First-principles data

VZrO$_{4}$ (Pc, #7) was studied in PBEsol+SOC, where its average DOS within approximately ±0.4 eV of the Fermi level equals 0.352 states/eV per atom, its largest atomic spin magnetic moment equals 0.975 μB and its maximum absolute local orbital moment equals 0.034 μB.
CuAgIn4Sn4 (Amm2) was studied in HSE06 hybrid DFT, where its average DOS within approximately ±0.4 eV of the Fermi level equals 0.402 states/eV per atom.
Within r²SCAN+SOC, LaBaTe$_{2}$ (C2/m, #12) is found to have an average DOS within approximately ±0.4 eV of the Fermi level of 0.546 states/eV per atom.
Within WC, HfCoPt2 (P4/mmm) is found to have an average DOS within approximately ±0.4 eV of the Fermi level of 0.610 states/eV per atom, a spin polarization P close to the Fermi level of -56.45 % and a largest atomic spin magnetic moment of 0.876 μB.
Within SG4, ZnRh$_{3}$Ca$_{2}$ (R$\bar{3}$m, #166) is found to have an average DOS within approximately ±0.4 eV of the Fermi level of 0.881 states/eV per atom.
Within DFT-LDA, Ta2Fe3Ni (R-3m) is found to have an average DOS within approximately ±0.4 eV of the Fermi level of 1.176 states/eV per atom, a spin polarization P close to the Fermi level of 9.19 % and a largest atomic spin magnetic moment of 1.134 μB.
Within HSE06 hybrid DFT, ZrPdAl (Imma) (remark: doubtful: a missing or small moment may come from starting with too little spin, or none) is found to have an average DOS within approximately ±0.4 eV of the Fermi level of 0.693 states/eV per atom.
HgCdSb$_{2}$As$_{2}$ (Pm, #6) was studied in r2SCAN meta-GGA, where its average DOS within approximately ±0.4 eV of the Fermi level equals 0.307 states/eV per atom and its highest Gamma-point phonon wavenumber of the calculated cell equals 196.8 cm⁻¹.
Within r2SCAN meta-GGA, WMoTa$_{10}$ (C2/m, #12) (+1.5% biaxial strain in the (001) plane) is found to have an average DOS within approximately ±0.4 eV of the Fermi level of 1.101 states/eV per atom, a strain-induced change in total energy of 6.534 meV per atom and a half-trace of the in-plane stress tensor (compression negative) of 3.510 GPa.
Within r2SCAN meta-GGA, Cu$_{2}$Rh$_{4}$Zr$_{3}$Hf$_{3}$ (I4/mmm, #139) is found to have an average DOS within approximately ±0.4 eV of the Fermi level of 0.756 states/eV per atom, a highest Gamma-point phonon wavenumber of the calculated cell of 194.6 cm⁻¹ and a mixing enthalpy with respect to P4/mmm Hf$_{3}$Rh$_{2}$Cu and P4/mmm Zr$_{3}$Rh$_{2}$Cu of 0.605 meV per atom.
Sn4P7N (R3) was studied in HLE17, where its average DOS within approximately ±0.4 eV of the Fermi level equals 0.256 states/eV per atom.
Within r²SCAN+rVV10, AlAgMg (Imma, #74) is found to have an average DOS within approximately ±0.4 eV of the Fermi level of 0.241 states/eV per atom.
Zr2Nb2SnGe (Cmcm) was studied in r²SCAN+SOC, where its average DOS within approximately ±0.4 eV of the Fermi level equals 0.543 states/eV per atom.
Al$_{4}$La$_{4}$SeS (C2/m, #12) was studied in DFT (PBEsol), where its average DOS within approximately ±0.4 eV of the Fermi level equals 0.420 states/eV per atom, its isotropic shear modulus μ (Hill approximation) equals 46.79 GPa, its VRH-averaged elastic modulus E equals 115.0 GPa, its highest Gamma-point phonon wavenumber of the calculated cell equals 410.5 cm⁻¹, its mixing enthalpy with respect to R$\bar{3}$m La$_{2}$Al$_{2}$Se and R$\bar{3}$m La$_{2}$Al$_{2}$S equals 2.202 meV per atom and its Poisson's ratio (Voigt–Reuss–Hill average) equals 0.229.
Au$_{4}$V (C2/m, #12) was studied in optB88-vdW, where its average DOS within approximately ±0.4 eV of the Fermi level equals 0.737 states/eV per atom and its largest atomic spin magnetic moment equals 1.972 μB. In the lab, Au4V (I4/m) shows an ordered moment of 1 μB (for V, pulsed-field magnetization).
Within DFT-LDA, Au8OF6 (R-3) is found to have an average DOS within approximately ±0.4 eV of the Fermi level of 0.455 states/eV per atom.
θ-tantalum(III) nitride was studied in WC, where its average DOS within approximately ±0.4 eV of the Fermi level equals 0.064 states/eV per atom.
Within vdW-DF2, MnAuCuGeSe$_{4}$ (I$\bar{4}$, #82) is found to have an average DOS within approximately ±0.4 eV of the Fermi level of 0.506 states/eV per atom, a spin polarization P close to the Fermi level of 30.52 % and a largest atomic spin magnetic moment of 3.752 μB.
Within DFT (PBEsol), Ru$_{4}$Ca$_{3}$SrP$_{4}$ (I4mm, #107) is found to have an average DOS within approximately ±0.4 eV of the Fermi level of 0.563 states/eV per atom, an isotropic shear modulus μ (Hill approximation) of 38.77 GPa, a VRH-averaged elastic modulus E of 89.12 GPa, a highest Gamma-point phonon wavenumber of the calculated cell of 382.4 cm⁻¹, a Poisson's ratio (Voigt–Reuss–Hill average) of 0.149 and a longitudinal sound speed in the polycrystalline material of 4.388 km/s.
Within DFT-LDA, HgMnS$_{2}$ (P3m1, #156) (on the lattice of CdHgS2) is found to have an average DOS within approximately ±0.4 eV of the Fermi level of 0.193 states/eV per atom, a spin polarization P close to the Fermi level of -41.99 % and a largest atomic spin magnetic moment of 4.289 μB.
SnNbTa$_{2}$S$_{8}$ (Pmm2, #25) was studied in r²SCAN+D3(BJ), where its average DOS within approximately ±0.4 eV of the Fermi level equals 0.455 states/eV per atom.
Within rVV10, WRe2O8 (P-3m1) is found to have an average DOS within approximately ±0.4 eV of the Fermi level of 0.368 states/eV per atom.
Within HSE06 hybrid DFT, Ni$_{2}$PdRhGe$_{2}$ (P4mm, #99) is found to have an average DOS within approximately ±0.4 eV of the Fermi level of 0.274 states/eV per atom.
Pd$_{2}$YLaMg$_{2}$Si$_{4}$ (C222, #21) was studied in vdW-DF3-opt2, where its average DOS within approximately ±0.4 eV of the Fermi level equals 0.252 states/eV per atom and its mixing enthalpy with respect to I$\bar{4}$m2 MgLaPdSi$_{2}$ and I$\bar{4}$m2 MgYPdSi$_{2}$ equals 8.964 meV per atom.